- orthorhombic Ta<sub>2</sub>O<sub>5</sub> (tantala) (Pmmn): PET-OMat-S (machine-learned potential) (remark: without LO-TO splitting) ω<sub>max</sub>(Γ) 976 1/cm
- monoclinic barium bismuthate (C2/m): GGA-PBEsol average volume per atom 16.4 Å³ per atom [expt.: volume = 16.42 Å³/atom (diffraction)]